{"formula": "ZnMgO2", "sg": "P-4m2", "case": "+4.5% shear, axes [100] and [001]", "xc": "rigid-ion Morse (force field)", "E_strained − E_unstrained [meV/atom]": 4.712, "σ_shear [GPa]": 2.783}
{"formula": "ZnPbMg2Te4", "sg": "R3m", "xc": "PBE0", "calculated band-gap energy [eV]": 2.43}
{"formula": "In6P5As", "sg": "Pm", "case": "+2% biaxial strain in the (001) plane", "xc": "PBEsol", "maximum distance from In to its first-shell neighbors [Å]": 2.640, "relative change in the (001) interplanar spacing [%]": -1.184}
{"formula": "Zn2HgBeTe4", "sg": "C2", "case": "+2.4% biaxial strain parallel to (001), zero out-of-plane strain", "xc": "PBEsol", "mh* (harmonic average over directions) [m_e]": 0.158, "E_strained − E_unstrained [meV/atom]": 10.98, "average in-plane stress (tensile positive) [GPa]": 2.559}
{"formula": "FeAsS", "sg": "P21/c", "xc": "PBE", "calculated band-gap energy [eV]": 0.75, "observed": "band gap 0.78 eV"}
{"formula": "FeTlK2F6", "sg": "Fm-3m", "xc": "PBE+U", "magnetic moment [μB/atom]": 0.00}
{"formula": "21R-SiC", "xc": "PBEsol", "effective mass of electrons [m_e]": 0.51, "observed": "SiC (alpha, wurtzite, P63mc): electron mass 0.6 m_e (300 K)"}
{"formula": "TiSrO3", "sg": "Amm2", "xc": "LDA", "remark": "doubtful", "atomic volume [Å³ per atom]": 11.5, "observed": "TiSrO3 (Pm-3m): volume 11.91 Å³/atom (diffraction)"}
{"formula": "MoW2O9", "sg": "Cmmm", "xc": "LDA", "remark": "doubtful: it includes the strain energy of another functional's geometry", "ΔHf [eV per atom]": -2.37}
{"formula": "InRuZrMg", "sg": "P4mm", "case": "-1.5% [110] uniaxial strain", "xc": "PET-MAD-S 1.6 (machine-learned potential)", "atomic volume [Å³ per atom]": 19.1}
{"formula": "Nb2CO2", "case": "freestanding sheet, ε_biax = -1% in plane", "xc": "PBEsol", "mean nearest-neighbour distance [Å]": 2.094, "distance between the outermost atomic planes [Å]": 4.661, "minimum first-shell distance around Nb [Å]": 2.074, "maximum distance from Nb to its first-shell neighbors [Å]": 2.173}
{"formula": "AlInN2", "sg": "Pna21", "xc": "optB88-vdW", "calculated band-gap energy [eV]": 1.68, "observed": "Al0.5In0.5N (alloy, wurtzite, P63mc): optical gap 2.56 eV (film, sputtered on sapphire, degenerate n-type 10^20-10^21 cm-3, Burstein-Moss shifted)"}
{"formula": "ZnSiN2", "sg": "P3m1", "case": "+3% biaxial strain parallel to (11-20), zero out-of-plane strain", "xc": "PBE", "remark": "without LO-TO splitting", "ω_max(Γ) [1/cm]": 932}
{"formula": "BaSr2Zr3O9", "sg": "P4/mmm", "xc": "PBEsol", "effective mass of electrons [m_e]": 0.49}
{"formula": "H2PbCr2As2O10", "sg": "C2/m", "xc": "PET-OMat-S (machine-learned potential)", "bulk modulus [GPa]": 83}
{"formula": "TaLi2SbO6", "sg": "R3", "xc": "LDA", "minimum optical phonon frequency ω_min at the Γ point (imaginary modes negative) [1/cm]": 174.6}